Calculated properties

According to DFT (r2SCAN), TaSi (Pnma) has a volume of 15.2 Å³/atom.

At the DFT (PBEsol) level, Ir2SnPb (P-6m2, No. 187) shows a volume of 20.0 Å³/atom.

According to DFT (PBEsol), VIr3 (Pm-3m, No. 221) has a volume of 13.7 Å³/atom. Measurements on it find a volume of 13.85 Å³/atom (diffraction).

According to hybrid DFT (HSE06), AlB2-type YB2 (P6/mmm) has a volume of 12.0 Å³/atom. Experimentally, YB2 (P6/mmm) has a volume of 12.12 Å³/atom (diffraction).

At the SevenNet-0 (machine-learned potential) level, rock salt PbSe shows a volume of 30.1 Å³/atom. As measured, it has a volume of 28.71 Å³/atom (diffraction).

At the DFT (r2SCAN) level, CoSnPb (P4/nbm) (2 + 2 superlattice) shows a volume of 19.4 Å³/atom.

At the MS2 level, MnCo3Al2Ga2 (P4mm, No. 99) (2:2 superlattice) (remark: doubtful) shows a volume of 11.9 Å³/atom.

According to MACE-MPA-0 (machine-learned potential), SrCaCo4Ga4 (P2/c) (2 + 2 superlattice) has a volume of 18.2 Å³/atom.